DFT results

3C-silicon carbide, +1.5% [110] uniaxial strain by DFT (PBE) => volume 11 Å³/atom; vs experiment: unstrained SiC (F-43m): volume 10.35 Å³/atom (diffraction)
Ru2TiHfO8 (space group No. 10) by PET-MAD-S 1.6 (machine-learned potential) => lowest optical phonon at the zone centre (negative if imaginary) -142.0 cm⁻¹
Mo3TaN4 (space group No. 164) by RPBE => density of states within about 0.2 eV of the Fermi level 0.373 states/eV per atom
NiK2As2 (space group No. 63), -1.2% isotropic strain within the (100) plane by DFT-LDA => energy relative to the unstrained cell 1.342 meV/atom, mean in-plane stress, positive in tension -0.617 GPa
Li4CS6O (space group No. 157) by PBE+D3 => calculated band gap 0.0 eV
VTiO4 (space group No. 7), -3% isotropic strain within the (010) plane by DFT (PBEsol) => density of states within about 0.4 eV of the Fermi level 0.416 states/eV per atom, largest spin moment on one atom 0.875 μB, energy relative to the unstrained cell 14.94 meV/atom, mean in-plane stress, positive in tension -7.863 GPa
WNbSi4 (space group No. 22) by PET-MAD-S 1.6 (machine-learned potential) => energy of formation -0.4 eV/atom
MoHgNSb (space group No. 156) by MACE-MPA-0 (machine-learned potential) => lowest optical phonon at the zone centre (negative if imaginary) 48.18 cm⁻¹